[r2SCAN+rVV10] CsLi2P (space group R-3m): atomic volume = 25.1 A^3/atom
[r2SCAN+rVV10] Ag2MoO2F4 (space group C2/m): atomic volume = 13.2 A^3/atom
[r2SCAN] Y2NiPt3Al4 (space group P-4m2): atomic volume = 17.8 A^3/atom
[r2SCAN] Nb3V3Pt2 (space group Pmm2): atomic volume = 15.8 A^3/atom
[r2SCAN+rVV10] Cs4AuH2Cl (space group P2/m): atomic volume = 37.0 A^3/atom
[r2SCAN] MgCuAl3 (space group P21/m): atomic volume = 16.0 A^3/atom
[r2SCAN+rVV10] Cu5(NH3)4(CN)6 (space group P21/c): atomic volume = 10.4 A^3/atom; vs experiment: volume = 11.46 Å³/atom (295 K, diffraction)
[r2SCAN] Na4GaIr3S8 (space group R-3m): atomic volume = 18.0 A^3/atom
[r2SCAN+rVV10] PbCuInCl6 (space group P-31c): atomic volume = 25.2 A^3/atom
[r2SCAN] LaCo2GeB (space group I4mm): atomic volume = 15.3 A^3/atom
[r2SCAN] FeNiPt2 (space group I4/mmm): atomic volume = 13.5 A^3/atom
[r2SCAN] V3Mo2Cr2 (space group C2/m): atomic volume = 13.8 A^3/atom
[r2SCAN] HfZr3Zn2 (space group P4/mmm): atomic volume = 20.0 A^3/atom
[r2SCAN] AgGa4Al (space group C2/c): atomic volume = 17.8 A^3/atom
[r2SCAN+rVV10] C16H18N2 (space group P-1): atomic volume = 8.4 A^3/atom; vs experiment: volume = 9.22 Å³/atom (300 K, diffraction)
[r2SCAN] spinel CuCo2Se4 (space group Fd-3m): atomic volume = 17.6 A^3/atom
[r2SCAN] Cu5ZnGaAl2 (space group Cmc21): atomic volume = 13.5 A^3/atom
[r2SCAN+rVV10] SrCaPCl (space group P3m1): atomic volume = 30.8 A^3/atom
[r2SCAN] La2U2S9 (space group Pmma): atomic volume = 21.5 A^3/atom
[r2SCAN+rVV10] C17H19Co (space group P21): atomic volume = 8.7 A^3/atom
[r2SCAN] Pd2AuAl2 (space group P4/mbm): atomic volume = 15.2 A^3/atom
[r2SCAN+rVV10] Al(HPO4)(H2PO4)·H2O (space group P21/c): atomic volume = 9.0 A^3/atom
[r2SCAN+U] V4O3F9 (space group P1): atomic volume = 12.6 A^3/atom
[r2SCAN] K2ZrNb6Cl18 (space group R-3): atomic volume = 23.6 A^3/atom